Simulation summary

Dy2Hg2Sn (space group P4/mbm) by a learned potential, Reuss's bound at 300 K, on a structure that the potential relaxed and DFT didn't -> Reuss bulk modulus at 300 K from a machine-learning interatomic potential 69.6 GPa
Ba3N (space group P63/mcm), wavelength: 633, thickness: 10 by r2SCAN, from the optical spectrum -> ω_p,intra 2.61 eV
Sm3Ta2N6 (space group I4/mmm) by DFT (r2SCAN) (remark: 4f moments left out) -> net spin moment 0.00 μ_B/atom
Ca5Al5Si3H2 (space group R3m) by DFT (r2SCAN) -> crystal density 2.19 g/cc, E_coh per atom 3.54 eV atom⁻¹, N(E_F) 0.265 per eV per atom
Ge4Ir4Sb2S7 (space group Cmc21) by DFT (PBEsol) -> average volume per atom 18.0 Å3/atom
HgPb3 (space group Pm-3m) by DFT (r2SCAN) -> average volume per atom 29.5 Å3/atom
BaCu2Se2 (space group Pnma) by hybrid DFT (HSE06) -> calculated E_gap 1.69 eV; vs measured: optical gap 1.8 eV (roughly, at room temperature, by optical transmission and diffuse reflectance, on a polycrystal)
Bi2HgS4 (space group Fd-3m) by DFT (r2SCAN) -> net spin moment 0.00 μ_B/atom
YAuSi (space group P63/mmc) by DFT (PBE) -> formation energy per atom -0.85 eV atom⁻¹
InSnSeBr (space group P4/nmm) by DFT (r2SCAN) -> hole effective mass in the heaviest direction 1.07 m_0, energy separation between the highest and second-highest valence bands at the VBM k-point 0.19 eV, minimum energy separation to the next conduction band for states near the CBM 0.55 eV, closest approach in energy of the top valence band to the next lower band around the VBM 0.00 eV
CuN3 (space group I41/amd) by r2SCAN with independent particles and HSE06's gap -> independent-particle electronic dielectric constant 5.49, polarization anisotropy of the absorption onset 0.38 eV, theoretical maximum solar cell efficiency for a film 500 nm thick 13.3 %, α at λ = 589 nm 0.00 per μm
La4Bi3 (space group I-43d) by a learned potential, Reuss's bound at 300 K, on a structure that the potential relaxed and DFT didn't -> Reuss bulk modulus at 300 K from a machine-learning interatomic potential 56.2 GPa
YNiSb2 (space group P4/nmm) by r2SCAN+rVV10 -> crystal density 7.40 g/cc, ΔE vs. competing phases 66 meV atom⁻¹, E_coh per atom 4.48 eV atom⁻¹, N(E_F) 0.55 per eV per atom
MoO3·H2O (space group Cmc21) by r2SCAN+rVV10 -> wavenumber of the softest optical phonon -60 cm⁻¹, ω_max(Γ) with LO–TO splitting 3538 cm⁻¹
InGaS3 (space group R3m) by r2SCAN+rVV10 -> calculated smallest direct band-gap energy E_g,dir 1.96 eV; vs measured: InGaS3 (P61): band gap 2.73 eV (imaging spectroscopic ellipsometry)
PSeCl9 (space group Ima2) by r2SCAN+D4 -> formation energy per atom -0.68 eV atom⁻¹
ZrIn3SiTe (space group P4/nmm), compare: mixture by BEEF-vdW -> BEEF-vdW formation energy -0.372 eV atom⁻¹, formation energy uncertainty from the BEEF-vdW ensemble 0.071 eV atom⁻¹, ensemble uncertainty of the reaction energy for formation from the competing phases 36 meV atom⁻¹, share of ensemble functionals that energetically favor it over the mixture of competing phases 7 %
Ba2Cd2SbAs2 (space group C2/m) by r2SCAN+rVV10 -> DOS effective mass of electrons m_de 0.41 m_0, lightest principal electron mass 0.17 m_0, largest principal value of the conduction-band effective mass tensor 2.77 m_0, interband spacing to the next-higher band at the electron band edge 0.47 eV, m*_DOS,h 1.00 m_0, hole effective mass in the lightest direction 0.16 m_0
Ca2Cu2Br (space group P63/mmc) by r2SCAN+rVV10 -> net spin moment 0.00 μ_B/atom
Na3InCl4 (space group R3m), spin polarization neglected by DFT (r2SCAN) -> crystal density 2.66 g/cc
BaCuSi2As3 (space group P-62m) by DFT (r2SCAN) -> crystal density 4.44 g/cc, ΔE vs. competing phases 125 meV atom⁻¹, E_coh per atom 3.80 eV atom⁻¹
Li2MgB2 (space group R-3m) by r2SCAN+rVV10 -> average volume per atom 13.5 Å3/atom
Zr3B4C (space group P63/mmc) by DFT (r2SCAN) -> calculated E_gap 0.00 eV
jeppeite (K2Ti6O13) (space group C2/m) by r2SCAN+rVV10 -> net spin moment 0.00 μ_B/atom